First-principles data

rev-vdW-DF2 gives InAgCaSi2 (I-4m2) (remark: doubtful) a density of states within about 0.2 eV of the Fermi level of 0.437 states/eV per atom. LDA predicts that V3TiO6 (R3) has a density of states within about 0.2 eV of the Fermi level of 0.791 states/eV per atom, a spin polarisation near the Fermi level of 57.70 % and a largest spin moment on one atom of 1.478 μB. TPSS predicts that Zr2Se (P6_3/mmc) (+1.5% (11-20) biaxial strain) has a density of states within about 0.2 eV of the Fermi level of 0.543 states/eV per atom. LAK predicts that MoPAs (Cmc2_1) has a density of states within about 0.2 eV of the Fermi level of 0.152 states/eV per atom. SCAN gives VCu2Zn (P4/mmm) a density of states within about 0.2 eV of the Fermi level of 0.678 states/eV per atom and a mean Fermi velocity of 4.532 10⁵ m/s. N12 gives cubic TaC (+1.6% (110) biaxial strain, out-of-plane dimension fixed) a density of states within about 0.2 eV of the Fermi level of 0.315 states/eV per atom, a mean Fermi velocity of 9.407 10⁵ m/s, a Drude plasma energy (mean over directions) of 8.168 eV, a resistivity times mean free path, ρλ (mean over directions) of 7.087 10⁻¹⁶ Ω m², an energy relative to the unstrained cell of 13.62 meV/atom and a mean in-plane stress, positive in tension of 12.84 GPa. In experiments on unstrained TaC (Fm-3m), the plasma energy is 7.9 eV (fit to optical phase data). mBEEF gives Zr4AsN2S (P-6m2) a density of states within about 0.2 eV of the Fermi level of 0.380 states/eV per atom. HSE06 gives ZrCaSb2 (R3m) a density of states within about 0.2 eV of the Fermi level of 0.222 states/eV per atom and a mean Fermi velocity of 5.590 10⁵ m/s. HSE06 predicts that NiRuW2 (Pmm2) has a density of states within about 0.2 eV of the Fermi level of 0.631 states/eV per atom and a mean Fermi velocity of 4.374 10⁵ m/s. WC predicts that Ta (Im-3m) (-1.2% uniaxial deformation along [111]) has a density of states within about 0.2 eV of the Fermi level of 1.368 states/eV per atom, a mean Fermi velocity of 5.913 10⁵ m/s, a Drude plasma energy (mean over directions) of 8.901 eV, a Drude plasma energy (in the basal plane) of 8.899 eV, a Drude plasma energy (along c) of 8.906 eV and a resistivity times mean free path, ρλ (mean over directions) of 4.206 10⁻¹⁶ Ω m². In the lab, unstrained Ta (Im-3m) shows a plasma energy of 7.2 eV (295 K, Drude fit) and a plasma energy of 6.2 eV. optB88-vdW gives Ta2Te (P4/nmm) a density of states within about 0.2 eV of the Fermi level of 0.676 states/eV per atom. r2SCAN+SOC gives Au5Al (P-62m) a density of states within about 0.2 eV of the Fermi level of 0.288 states/eV per atom. vdW-DF3-opt1 gives Au7Cu (Fm-3m) a density of states within about 0.2 eV of the Fermi level of 0.306 states/eV per atom, a shear modulus (Hill average) of 29.66 GPa, a Young's modulus (Hill average) of 83.91 GPa, an elastic constant C11 of 186.7 GPa, an elastic constant C12 of 152.8 GPa and an elastic constant C44 of 43.14 GPa. r2SCAN predicts that MgPd2Sc3 (P4/mmm) has a density of states within about 0.2 eV of the Fermi level of 0.642 states/eV per atom, a Drude plasma energy (mean over directions) of 4.562 eV, a Drude plasma energy (in the basal plane) of 5.041 eV, a Drude plasma energy (along c) of 3.408 eV, a resistivity times mean free path, ρλ (mean over directions) of 12.06 10⁻¹⁶ Ω m² and a resistivity times mean free path, ρλ (in the basal plane) of 10.18 10⁻¹⁶ Ω m². LDA gives AgAuPtY (I-4m2) (+1% uniaxial deformation along [001]) a density of states within about 0.2 eV of the Fermi level of 0.302 states/eV per atom, a mean Fermi velocity of 6.473 10⁵ m/s, an energy relative to the unstrained cell of 0.711 meV/atom and a uniaxial stress, positive in tension of 1.385 GPa. optB86b-vdW+SOC predicts that CrTi2N (R-3m) has a density of states within about 0.2 eV of the Fermi level of 0.917 states/eV per atom, a largest spin moment on one atom of 1.572 μB and a largest orbital moment on one atom, in size of 0.021 μB.